[WC] SrLa2SnO6 (R-3): cell volume per atom = 15.7 Å3/atom
[SevenNet-0 (machine-learned potential)] Ti2Nb2WRu3 (P4mm) (remark: without LO-TO splitting): ω_max(Γ) = 250 1/cm
[PBEsol] RhNi6AgAl8 (Cmmm): theoretical density = 6.518 g cm⁻³, ⟨dNN⟩ = 2.498 angstrom, a-axis lattice constant = 5.787 angstrom, unit-cell parameter b = 23.81 angstrom, lattice parameter c = 2.880 angstrom, average distance from the Rh site to its 12 nearest neighbors = 2.705 angstrom
[r2SCAN] Ba2InKBr6 (No. 146): calculated bandgap energy = 3.95 eV
[r2SCAN] Rb2GeH5F (No. 107): elastic constant C13 = 11.64 GPa, elastic constant C33 = 26.33 GPa, elastic constant C44 = 9.33 GPa, ν (Hill average) = 0.287, longitudinal wave velocity of the polycrystalline aggregate = 3.149 km/s, polycrystalline shear wave velocity = 1.722 km/s
[HSE06] Al2In3P2N2As (No. 6), +2% uniaxial strain along [001]: calculated bandgap energy = 0.00 eV
[PBEsol] IrCoTi2Ge2 (No. 26): near-Fermi-level density of states (DOS, window half-width ≈ 0.4 eV) = 0.743 states/eV per atom, GH = 84.91 GPa, Hill Young's modulus EH = 222.2 GPa, ν (Hill average) = 0.309, longitudinal wave velocity of the polycrystalline aggregate = 5.654 km/s, polycrystalline shear wave velocity = 2.974 km/s
[LDA] HgK4P2 (No. 166), +0.5% biaxial strain in the (11-20) plane: cell volume per atom = 33.3 Å3/atom [measured: unstrained HgK4P2 (R-3m): volume = 35.78 Å³/atom (diffraction)]
[r2SCAN] cubic GaMn3 (No. 225), +3% biaxial strain in the (111) plane, other dimensions held: total magnetic moment per atom = 0.96 Bohr magnetons per atom [measured: GaMn3 (cubic D0_3, Fm-3m): saturation moment per atom = 0.133 μB (film, 300 K, on V-buffered MgO, possible atomic disorder)]
[r2SCAN] MoAs2 (Cmc21), -2% biaxial strain in the (001) plane: cell volume per atom = 16.7 Å3/atom [measured: unstrained MoAs2 (C2): volume = 16.77 Å³/atom (diffraction)]
[BLYP] Ni6VTa (No. 25), +3.6% biaxial strain in the (010) plane: near-Fermi-level density of states (DOS, window half-width ≈ 0.2 eV) = 0.751 states/eV per atom
[r2SCAN] Co7Ag (No. 187): theoretical density = 9.390 g cm⁻³, ⟨dNN⟩ = 2.475 angstrom, a-axis lattice constant = 5.096 angstrom, lattice parameter c = 4.092 angstrom, average distance from the Ag site to its 12 nearest neighbors = 2.557 angstrom
[HSE06] HgPtSr2 (No. 160): near-Fermi-level density of states (DOS, window half-width ≈ 0.2 eV) = 0.508 states/eV per atom
[mBJ] Hf3Ca4O10 (No. 139), on the lattice of Sr4Hf3O10: hole eff. mass (directional harmonic avg.) = 1.843 m₀
[r²SCANh] FeRbF6 (No. 166), spins parallel: total magnetic moment per atom = 0.38 Bohr magnetons per atom
[PET-OMat-S (machine-learned potential)] Al4Ga2Sb5P (No. 156): bulk modulus B0 = 50 GPa
[r2SCAN] AgPdHf (No. 107), -0.5% uniaxial strain along [110]: a-axis lattice constant = 3.458 angstrom, lattice parameter c = 8.758 angstrom, theoretical density = 12.46 g cm⁻³, ⟨dNN⟩ = 2.800 angstrom, min. Pd–1NN distance = 2.779 angstrom, longest Pd–neighbour distance in the first coordination sphere = 3.047 angstrom
[LDA (VWN)] ZrZnPbAl (Pmmm), -2.4% biaxial strain in the (001) plane, other dimensions held (remark: doubtful): mean Fermi speed = 5.785 10⁵ m/s
[PBEsol] TcRb3O4 (No. 121), +2% uniaxial strain along [100], other dimensions held: average electron effective mass = 1.49 m₀
[LDA+U] FeScC2 (No. 38): total magnetic moment per atom = 0.16 Bohr magnetons per atom
[PBEsol] FePdSe4 (P21/c): cell volume per atom = 17.2 Å3/atom
[HSE06] In2CuAsSe2 (No. 119): ΔHf = -0.51 eV atom⁻¹
[PBEsol] Co4Ni5In (P4/mmm): near-Fermi-level density of states (DOS, window half-width ≈ 0.2 eV) = 1.341 states/eV per atom, spin polarisation of the electronic states near the Fermi level = -72.09 %, highest spin magnetic moment among all atomic sites = 1.752 Bohr magnetons
[HSE06] Al4GaY2Si (No. 38): ΔHf = -0.50 eV atom⁻¹
[PBEsol] MnSbS2Br (No. 12), -2% biaxial strain in the (001) plane: total magnetic moment per atom = 1.00 Bohr magnetons per atom
[r²SCAN+SOC] Ti2GaN (P63/mmc): near-Fermi-level density of states (DOS, window half-width ≈ 0.2 eV) = 0.400 states/eV per atom
[Stillinger-Weber (force field)] ordered Hg0.5Zn0.5Se0.75Te0.25 (No. 5): cell volume per atom = 26.7 Å3/atom
[PBEsol] Al5PtCo2Ir2 (No. 12): ΔHf = -0.77 eV atom⁻¹
[HSE06+D3(BJ)] As2Te3 (No. 12) (remark: doubtful: a label or description may not fit the structure that was computed): calculated min. direct gap = 0.568 eV [measured: As2Te3 (monoclinic, C2/m): band gap = 1.0 eV (0 K)]
[PBEsol] InMnRh2 (P4/mmm): M_orb for the most magnetic atomic species = 0.026 Bohr magnetons
[LDA] HfTiSn2S8 (P3m1) (remark: doubtful): average electron effective mass = 1.08 m₀
[r2SCAN] Sn3Zn3Se5Te (No. 12): a-axis lattice constant = 12.94 angstrom, unit-cell parameter b = 5.732 angstrom, lattice parameter c = 8.184 angstrom, theoretical density = 6.228 g cm⁻³, ⟨dNN⟩ = 2.784 angstrom, β angle of the conventional unit cell = 109.3 deg